DFT results

* FLiO₄SZn (C2/c, No. 15): r2SCAN mean electron effective mass 0.53 electron masses
* SnTa₂ (P6₃/mmc, No. 194): HSEsol+SOC volume 18.4 Å³ per atom
* ZrWIr6 (P-6m2): HSE06 theoretical band gap 0.00 eV
* SmYO2Br2 (Imma), +1% biaxial strain in the (001) plane, other dimensions held: rVV10 largest spin moment on one atom 4.957 μB
* Na2Mg2Si2O7 (P-31m): B1WC theoretical band gap 5.69 eV
* Y6C3Se2S (C2/m), +0.5% biaxial strain in the (001) plane: PET-MAD-S 1.6 (machine-learned potential) (remark: without LO-TO splitting) highest zone-center phonon frequency 459 cm⁻¹
* TaGa (Cmcm): PBEsol formation energy -0.25 eV per atom
* Sr2Ru4Si3Ge (Amm2): MACE-MPA-0 (machine-learned potential) volume 19.3 Å³ per atom
* Cd₄SSe₂Te (Pmm2, No. 25): r2SCAN volume 29.4 Å³ per atom
* spinel Ga₂O₄Zn (Fd-3m, No. 227), uniaxial strain ∥ [111]: -0.5%: r2SCAN (remark: without LO-TO splitting) highest zone-center phonon frequency 712 cm⁻¹ [observed: unstrained Ga2O4Zn (Fd-3m): highest zone-centre phonon 714 cm⁻¹ (Raman)]
* BaNbNO2 (P4mm): r2SCAN density 6.256 g/cm³, mean distance to the nearest neighbour 2.104 Å, lattice constant a 4.051 Å, lattice constant c 4.468 Å, mean distance from Ba to its 10 nearest neighbours 2.929 Å
* Fe₂GdSi₂ (I4/mmm, No. 139), using the LaFe₂Si₂ cell parameters: SevenNet-l3i5 (machine-learned potential) lowest optical phonon at the zone centre (negative if imaginary) 90.99 cm⁻¹
* Al₂NbO₈P (Cmmm, No. 65): M06-SX theoretical smallest direct gap 3.276 eV
* InNi₅ (P-62m, No. 189): HSE06 (remark: doubtful) volume 12.5 Å³ per atom
* Hf₃N₆Ta₂Zr (C2, No. 5): PET-OMAD-S (machine-learned potential) volume 11.1 Å³ per atom
* HfPd₂Pt (P4/mmm, No. 123): r2SCAN formation energy -0.99 eV per atom
* Ba2SiO4 (Fddd): PBEsol lowest optical phonon at the zone centre (negative if imaginary) 35.38 cm⁻¹, mean electronic relative permittivity 3.387, long-wavelength refractive index (mean over directions) 1.840 [observed: Ba2SiO4 (Pnma): refractive index 1.83 (at 589 nm, greatest principal value)]
* F₆LiNb (Fm-3m, No. 225): SCAN+rVV10 formation energy -3.40 eV per atom
* Al₃AsInP₂Sb (Amm2, No. 38), at p = 3 GPa: PET-MAD-S 1.6 (machine-learned potential) lowest optical phonon at the zone centre (negative if imaginary) 34.60 cm⁻¹
* K2AuAgS2 (C2/m): WC (remark: doubtful: it includes the strain energy of another functional's geometry) formation energy -0.66 eV per atom
* Cu₃Sn₄ (C2/m, No. 12): r2SCAN+D3(BJ)-ATM density of states within about 0.2 eV of the Fermi level 0.336 states/eV per atom
* CdMg₃STe₃ (R3m, No. 160): r2SCAN+D3(BJ)-ATM mean electron effective mass 0.21 electron masses
* PVZr (P-62m, No. 189), using the ZrMoP cell parameters: PBEsol density of states within about 0.2 eV of the Fermi level 0.902 states/eV per atom, spin polarisation near the Fermi level -31.00 %, largest spin moment on one atom 0.860 μB
* GaB4As2P2Sb (P1): LDA (remark: doubtful: it includes the strain energy of another functional's geometry) energy of mixing from GaB4P4Sb and GaB4As4Sb in the I-4 structure 2.341 meV/atom